DFT results

calcium cobalt nickel germanide CaCoNiGe$_2$ in I-4m2, No. 119, biaxial ε$_∥$ = -1%, (001) plane by DFT-PBEsol => strain normal to the (001) plane 1.030 %
Sc-Au-Ga compound ScAuGa in P-6m2, No. 187 by SCAN (remark: doubtful: it includes the strain energy of another functional's geometry) => formation energy -0.97 eV/atom
KLuS2 in R-3m by PBEsol+D3 => volume 23.5 Å³/atom; vs experimental value: volume = 24.61 Å³/atom (301 K, diffraction)
C$_2$H$_{16}$B$_9$N in P2$_1$, No. 4 by r2SCAN-L => hole mass (harmonic mean over directions) 3.458 m_e
Bi3SbSeTe5 in R3m, at 1 GPa by TPSSh => calculated smallest direct gap 0.662 eV
calcium nitride in P6$_3$/mmc, No. 194 by DFT-PBEsol => formation energy -0.82 eV/atom; vs experimental value: Ca3N2 (hexagonal): formation enthalpy = -432 kJ/mol, or -0.895 eV/atom
ordered Ta$_{1.5}$Nb$_{1.5}$Pt in Pmm2, No. 25 by DFT-r2SCAN => volume 17.3 Å³/atom
Ti-Al compound TiAl$_2$ in Cmmm, No. 65, 1.5 GPa by CHGNet 0.3.0 (machine-learned potential) => volume 15.7 Å³/atom; vs experimental value: TiAl2 (Cmmm) at ambient pressure: volume = 16.09 Å³/atom (diffraction)